Simulation summary

Q: What does DFT-PBEsol give for CdN6 (space group C2) (at 5 GPa)?
A: The static k value is 14.3.

Q: What does PET-MAD-S 1.6 (machine-learned potential) give for L12 titanium trialuminide (+1% biaxial strain in the (001) plane, other dimensions held) (remark: without LO-TO splitting)?
A: The highest phonon wavenumber at q = 0 (without LO–TO splitting) is 353 cm⁻¹.

Q: What does DFT-r2SCAN give for the strontium zinc tungsten oxide SrZnW₂O₈ (space group I4̄, tetragonal)?
A: The lowest optical-branch frequency at the BZ center (negative for an imaginary mode) is -87.19 cm⁻¹, the average electronic part of the relative permittivity is 4.000, the n_avg (long-wavelength limit, mean over directions) is 2.000 and the n_e − n_o is 0.001.

Task: estimate the r²SCAN+D3(BJ)-ATM result for Rb₆OTe₂ (space group Fm3̄m, cubic).
Answer: static k value 8.2

Q: What does GAM give for CdHgSTe (space group Pmm2, orthorhombic) (+1.6% biaxial strain in the (001) plane)?
A: The computed VBM–CBM gap is 0.00 eV.

Task: estimate the rVV10 result for AsAt₃ (space group R3̄, rhombohedral) (at 6 GPa).
Answer: lowest optical-branch frequency at the BZ center (negative for an imaginary mode) 39.90 cm⁻¹

Task: estimate the DFT-r2SCAN result for SiS2 (space group Pnnm).
Answer: ρ_calc 2.970 g/cm^3, average nearest-neighbor distance 2.234 Å, unit-cell edge length a 5.365 Å, b-axis length 5.831 Å, unit-cell edge length c 3.296 Å and ⟨d⟩ from the Si site to its 6 NNs 2.324 Å
Experiment gives SiS2 (Ibam) a density of 2020 kg/m³, or 2.02 g/cm³ (298 K).

Q: What does DFT-PBEsol give for the mercury lead zinc telluride HgPb₂ZnTe₄ (space group C2/m, monoclinic)?
A: The compression modulus is 51 GPa.

Task: estimate the DD-r²SCANH result for Sn7GeAs8Se8 (space group P2) (at 4 GPa).
Answer: computed VBM–CBM gap 1.47 eV

Task: estimate the DFT-PBEsol result for the rubidium copper gold carbide Rb₂CuAuC₄ (space group Pmmm, orthorhombic).
Answer: average volume per atom 25.4 A^3/atom

Task: estimate the MACE-MPA-0 (machine-learned potential) result for L12 Fe₃Pt.
Answer: average volume per atom 13.1 A^3/atom
When it is measured, the volume is 12.97 Å³/atom (diffraction).

Task: estimate the MVS result for Mo₂SSe₂Te (space group Pm, monoclinic) (remark: doubtful).
Answer: conduction-band effective mass 0.68 mₑ

Q: What does DFT (LDA) give for the potassium silver zirconium fluoride KAgZrF₆ (space group P312, trigonal)?
A: The computed VBM–CBM gap is 3.08 eV.

Task: estimate the SevenNet-0 (machine-learned potential) result for the copper zinc germanide Cu₆ZnGe (space group P6̄m2, hexagonal).
Answer: G_VRH 22.56 GPa, Hill-averaged Young's modulus 63.58 GPa, C11 142.7 GPa, C12 100.4 GPa, C13 97.87 GPa and C33 175.9 GPa

Q: What does DFT (LDA) give for δ-Ni₂Al₃ (space group P3̄m1, trigonal)?
A: The average volume per atom is 13.2 A^3/atom.

Task: estimate the DFT (LDA) result for the barium strontium tungsten oxide BaSrW₂O₈ (space group I4̄, tetragonal).
Answer: formation energy from the elements -2.97 eV atom⁻¹